Computed values

Formula & Symmetry & Theory & Calculated smallest direct gap [eV] & observed \\
\hline
GeSi$_3$O$_8$ & C2/m & PBE0 & 6.920 & - \\
cubic ZrO2 & Fm-3m & LDA & 3.604 & ZrO2 (monoclinic, P21/c): smallest direct gap = 5.3 eV (electron energy loss spectroscopy) \\